- Zn6WTeN8 [Pm], +2.4% uniaxial deformation along [001], cell otherwise fixed: DFT-PBEsol calculated bandgap 1.07 eV
- Ta2NbC3 [Ima2]: WC calculated bandgap 0.00 eV
- Ga2SeS [P-6m2]: HSE06@PBE calculated bandgap 1.82 eV
- NiPd3 [Pm-3m]: DFT-r2SCAN calculated bandgap 0.00 eV
- In5S5Cl [P21/m], (001) in-plane biaxial strain of +0.75%: HSE06@PBE calculated bandgap 1.87 eV
- AlB2N3 [Cm], -1% uniaxial strain along [001]: GW (G₀W₀@PBE) calculated bandgap 4.12 eV
- ScB3N4 [C2/m]: DFT (LDA) calculated bandgap 0.00 eV
- Si3Ge2Sn [P3m1], (0001) in-plane biaxial strain of +1%: DFT (LDA) calculated bandgap 0.00 eV
- Y2PCl3 [P4/mmm], (100) in-plane biaxial strain of -4.5%, no out-of-plane cell relaxation: DFT-PBE calculated bandgap 0.00 eV
- SrTi2SnO6 [P4/mmm], at 3 GPa: DFT-PBE calculated bandgap 1.51 eV
- MgGeNSb [P3m1]: DFT-r2SCAN calculated bandgap 0.23 eV
- ordered GaTe0.5Se0.5 [P63mc]: r²SCAN+D4 calculated bandgap 0.87 eV; vs expt.: GaTe0.5Se0.5 (alloy, monoclinic, C2/m): band gap 1.8 eV (nanostructure, photoluminescence)
- PbLi2Sn [Fm-3m], +3% [110]/[001] shear strain: PBE0 calculated bandgap 0.00 eV
- wurtzite CuCl [P63mc]: GW (G₀W₀@PBE) calculated bandgap 1.67 eV; vs expt.: CuCl (F-43m): band gap 3.4 eV
- MgY2GeS6 [P-6m2], at 2 GPa: DFT-PBE calculated bandgap 0.00 eV
- zinc-blende CdSe: GW (G₀W₀@PBE) calculated bandgap 1.19 eV; vs expt.: band gap 1.7 eV (zincblende, 300 K)
- cristobalite-type BAsO4 [I-4], -0.75% biaxial strain in the (110) plane: HSE06@PBE calculated bandgap 6.51 eV
- HfZr3N4 [Pm-3m]: WC calculated bandgap 0.00 eV
- WMoS2Se2 [P-6m2]: DFT-PBE calculated bandgap 0.84 eV; vs expt.: WMoS2Se2 (alloy, P63/mmc): optical gap 1.74 eV (nanostructure, UV-Vis absorbance)
- InGaO3 [R32], (0001) in-plane biaxial strain of +1%: DFT-PBEsol calculated bandgap 1.48 eV; vs expt.: unstrained InGaO3 (β-Ga2O3 type, C2/m): band gap 3.3 eV (approximate)
- Ti4C3Si [P63/mmc]: DFT-PBEsol calculated bandgap 0.00 eV
- rock-salt HfN [Fm-3m], +3% biaxial strain in the (001) plane: DFT (LDA) calculated bandgap 0.00 eV; vs expt.: unstrained HfN (Fm-3m): band gap 0 eV (a metal, no gap)
- Hf2NbTi3C6 [C2/m], -3.6% biaxial strain in the (001) plane: SCAN calculated bandgap 0.00 eV
- trigonal Te [P3221], +1% uniaxial strain along [1-100]: PBE+D3(BJ) (remark: doubtful: the gap is so narrow that the bands may be crossed or inverted) calculated bandgap 0.05 eV; vs expt.: unstrained Te (hexagonal, P3121): band gap 0.33 eV
- TaRu3 [Pm-3m], [110] axis strained uniaxially by +1.5%: vdW-DF-C09 calculated bandgap 0.00 eV
- In2ScBN4 [Cm]: DFT-PBE calculated bandgap 0.71 eV
- TiSSe, 2D sheet: HSEsol calculated bandgap 0.00 eV
- TiGe3O8 [C2/m], (010) in-plane biaxial strain of +2%: DFT-r2SCAN calculated bandgap 2.23 eV
- ordered HgCl0.5I0.5 [I4mm], [110] axis strained uniaxially by +3%: GW (G₀W₀@PBE) calculated bandgap 2.98 eV
- PtSTe [F-43m]: DFT-HSE06 calculated bandgap 1.14 eV
- CaMnSO2 [P4/mmm]: DFT (LDA) calculated bandgap 0.00 eV
- GeSi2N4 [Pm], (100) in-plane biaxial strain of -0.8%: GFN1-xTB (tight binding) calculated bandgap 4.00 eV